Crystal, Symmetry, lab value, Method, Volume [A^3/atom]
Ti17O32, "Imm2, #44", -, DFT-r2SCAN, 11
BeF2, "Cm, #8", BeF2 (P6222): volume 12.43 Å³/atom (diffraction), r2SCAN+rVV10, 15
CaV7O8, "C2/m, #12", -, r2SCAN+U, 10
TiSeS, "Pmn21, #31", -, r2SCAN+rVV10, 21
tetragonal LaVO4, "I41/amd, #141", LaVO4 (P21/c): volume 13.91 Å³/atom (diffraction), DFT-HSE06, 15
Cu6IrO8, "Immm, #71", -, DFT-r2SCAN, 11
K4CuCl5, C2/m, -, DFT-r2SCAN, 30
SrScSbS, "P4/nmm, #129", -, DFT-r2SCAN, 26